Simulation summary

Within r2SCANh, HoMnO3 (P63cm) (remark: 4f moments left out) is found to have a Mn spin magnetic moment m_s of 3.22 Bohr magnetons. In experiments on HoMnO3 (P63cm), the ordered moment is 3.1 μB (for Mn, 2 K, neutron powder diffraction).
Within BEEF-vdW, Ca4GdO(BO3)3 (Cm) is found to have a cell volume per atom of 13.0 Å^3/atom. When it is measured, the volume is 12.49 Å³/atom (diffraction).